Simulation summary

| Crystal | Symmetry | System | experiment | Theory | Remark | Highest zone-center phonon frequency [cm-1] |
|---|---|---|---|---|---|---|
| YSc2N3 (yttrium scandium nitride) | No. 164 | uniaxial strain ∥ [0001]: +2% | - | DFT-PBE | without LO-TO splitting | 592 |
| KLiBi2O6 (potassium lithium bismuth oxide) | No. 155 | - | - | DFT-PBEsol | without LO-TO splitting | 642 |
| rock-salt TaC | Fm-3m | - | - | DFT-PBE | without LO-TO splitting | 540 |
| Cd4SSeTe2 | No. 6 | +3% biaxial (001) strain at constant perpendicular cell length | - | Stillinger-Weber (force field) | without LO-TO splitting | 325 |
| B1 zirconium mononitride | - | - | - | PW91 | without LO-TO splitting | 478 |
| theta-tantalum mononitride | No. 187 | +1% isotropic strain within the (0001) plane | - | CHGNet 0.3.0 (machine-learned potential) | without LO-TO splitting | 541 |
| rock-salt SrSe | Fm-3m | +3% biaxial strain in the (001) plane | unstrained SrSe (Fm-3m): zone-centre TO phonon 141 cm⁻¹ | DFT (LDA) | without LO-TO splitting | 156 |
| WMo2 intermetallic | No. 164 | +2.4% isotropic strain within the (0001) plane | - | EAM (force field) | without LO-TO splitting | 237 |
| Ge2SSe | - | atomically thin sheet, biaxial strain ε∥ = +4.8% | - | WC | without LO-TO splitting | 320 |
| AgAl intermetallic | No. 187 | uniaxial strain ∥ [0001]: +2.4% | - | DFT-PBE | without LO-TO splitting | 233 |
| rock-salt KCl | Fm-3m | at 2 GPa | KCl (Fm-3m) at ambient pressure: highest zone-centre phonon 145.4 cm⁻¹ | PW91 | without LO-TO splitting | 161 |
| MoSSe | - | atomically thin sheet | - | GFN1-xTB (tight binding) | without LO-TO splitting | 374 |
| Ca3SbN | Pm-3m | +2% uniaxial strain along [110] | - | DFT-PBE | without LO-TO splitting | 328 |
| zinc-blende InSb | F-43m | +2% uniaxial strain along [001], other dimensions held | unstrained InSb (F-43m): highest zone-centre phonon 179.5 cm⁻¹ (300 K, THz-TDS and far-FTIR reflectivity) | DFT-PBE | without LO-TO splitting | 162 |
| CdZnTe2 (cadmium zinc telluride) | No. 115 | uniaxial strain ∥ [001]: -0.8% | - | DFT-PBE | without LO-TO splitting | 157 |
| CsLaTi2Te6 (cesium lanthanum titanium telluride) | No. 187 | - | - | SevenNet-l3i5 (machine-learned potential) | without LO-TO splitting | 233 |
| LiCrRu2 intermetallic | No. 225 | +1% isotropic strain within the (001) plane | - | PET-MAD-S 1.6 (machine-learned potential) | without LO-TO splitting | 504 |
| LiMg7 intermetallic | No. 187 | - | - | CHGNet 0.3.0 (machine-learned potential) | without LO-TO splitting | 210 |
| KLiTa2O6 | R3 | - | - | revPBE | without LO-TO splitting | 910 |
| Cd4Te3Se | No. 215 | - | - | PET-OMAD-S (machine-learned potential) | without LO-TO splitting | 165 |
| wurtzite gallium(III) nitride | - | -1.5% isotropic strain within the (0001) plane | unstrained GaN (P63mc): highest zone-centre phonon 692 cm⁻¹ (300 K, inelastic x-ray scattering) | DFT-PBEsol | without LO-TO splitting | 691 |
| Sr3Si2P4 | No. 15 | - | - | SevenNet-l3i5 (machine-learned potential) | without LO-TO splitting | 432 |
| nickeline (nickel monoarsenide) | - | - | - | DFT-r2SCAN | without LO-TO splitting | 283 |
| niobium monophosphide (NbP) | No. 109 | +3% isotropic strain within the (110) plane | unstrained NbP (non-centrosymmetric body-centred tetragonal (NbAs type), I41md): highest zone-centre phonon 389.2 cm⁻¹ (single crystal, 300 K, polarized micro-Raman) | SevenNet-0 (machine-learned potential) | without LO-TO splitting | 304 |